| formula | symmetry | theory | result | experimental value |
|---|---|---|---|---|
| SbBr4Cl | P-1 | r²SCAN+D4 | density 4.12 g/cm³; energy above competing phases 18 meV/atom | - |
| ilmenite-type TlSbO3 | R-3 | r²SCAN+rVV10 | net magnetic moment 0.0 μB/atom | - |
| cubic K2MoCl6 | Fm-3m | PBE | largest atomic moment 1.33 μB; magnetisation 0.09 T; size of the spin polarisation at Fermi level 100 %; lead of parallel spins over the best other order 32 meV per magnetic atom | - |
| monoclinic NaGaIrO5 | C2/c | r²SCAN+rVV10 | volume 12 Å³/atom | - |
| orthorhombic BaMgSiS4 | I222 | r²SCAN+rVV10 | density 2.96 g/cm³; energy above competing phases 42 meV/atom; cohesive energy 4.61 eV/atom | - |
| trigonal NaLuS2 | P-3m1 | r2SCAN | net magnetic moment 0.0 μB/atom | - |
| orthorhombic Be2PN3 | Imm2 | r2SCAN | formation energy -1.2 eV/atom | - |
| rhombohedral CsRb3Cl4 | R-3m | r²SCAN+rVV10 | formation energy -2.3 eV/atom | - |
| tetragonal In2ZrF6 | P42/m | PBE | formation energy -2.8 eV/atom | - |
| cubic Hg3Te2Br2 | I213 | r²SCAN+rVV10 | formation energy -0.4 eV/atom | - |
| tetragonal Ag5BeF4 | P4/n | r2SCAN | density 6.94 g/cm³; energy above competing phases 98 meV/atom; cohesive energy 3.63 eV/atom; states at Fermi level 0.08 per eV per atom | - |
| rhombohedral Ti2Nb2Sn | R-3m | r2SCAN | formation energy -0.2 eV/atom | - |
| Y2CuSnSb4 | I-42m | r2SCAN | volume 26 Å³/atom | - |
| tetragonal LiZrAu2Sn2 | I-42d | r2SCAN | volume 22 Å³/atom | - |
| trigonal Li7MgMoO6F3 | P312 | r2SCAN | bulk modulus 93 GPa | - |
| orthorhombic NaNb2O4 | Pnnm | PBE | net magnetic moment 0.0 μB/atom | - |
| rhombohedral LiCuCr2Se4 | R3m | r²SCAN+rVV10 | volume 19 Å³/atom | - |
| orthorhombic K2TiS3 | Amm2 | r2SCAN | formation energy -1.6 eV/atom | - |
| Tl2Au4Se3 | Pmmn | r²SCAN+rVV10 | density 10.58 g/cm³; cohesive energy 3.36 eV/atom | - |
| trigonal CaZn2P2 | P-3m1 | HSE06 | volume 19 Å³/atom | volume 19.31 Å³/atom (diffraction) |
| rhombohedral CaCrF6 | R-3 | r²SCAN+U | shear modulus 16 GPa; Young's modulus 34 GPa | - |
| tetragonal NiMn2O6 | P42/mnm | a test of r²SCAN+U's magnetic order (no splitting calculated) | mean altermagnetic splitting in HSE06 0.000 eV | - |
| hexagonal Ba3BiBO3 | P63/mmc | PBE | volume 26 Å³/atom | - |
| hexagonal RbGa2NbO6 | P6322 | r²SCAN+rVV10 | formation energy -2.3 eV/atom | - |